Calculated properties

chalcopyrite AgInSe2 (I-42d); PBE; volume 28.8 Å³ per atom; vs experiment: volume 27.27 Å³/atom (diffraction)